MgMn2MoO6 [R3] by r2SCAN+U => average volume per atom 11.1 Å³ per atom
Zr₃ScN₅ [#63], without spin polarization by r2SCAN => average volume per atom 12.3 Å³ per atom
RaFe2O3(OH)2·9H2O [P-1] by r2SCAN+U+rVV10 => average volume per atom 8.4 Å³ per atom
YAl3N4 [Cm] by r2SCAN => average volume per atom 12.2 Å³ per atom
Sc3GaO4 [P21/c] by r2SCAN => average volume per atom 13.0 Å³ per atom
PtPbS₃ [#62] by r2SCAN+rVV10 => average volume per atom 20.7 Å³ per atom
RuRh₂Te₆ [#61] by r2SCAN+rVV10 => average volume per atom 22.4 Å³ per atom
Ba2La4Al3Ti2WO18 [P-3] by HSE06 => average volume per atom 11.8 Å³ per atom
RuCu₂O₅ [#15] by r2SCAN => average volume per atom 10.7 Å³ per atom
cubic perovskite CuLaO₃ by r2SCAN => average volume per atom 11.3 Å³ per atom; vs experiment: CuLaO3 (P4/mmm): volume = 11.59 Å³/atom (diffraction)
alpha-quartz GeO₂ [#152], without spin polarization by r2SCAN => average volume per atom 13.6 Å³ per atom; vs experiment: GeO2 (P3121): volume = 13.54 Å³/atom (298 K, diffraction)
InBS₃ [#8] by r2SCAN+rVV10 => average volume per atom 22.4 Å³ per atom